Computed values

BaHgS2 (space group Pmc21) by r2SCAN0 => cell length a 4.231 Å, lattice parameter b 14.463 Å, lattice constant c 7.388 Å; vs observed: a = 4.217, b = 14.409, c = 7.335 Å (296 K, diffraction, on the paper's own axes)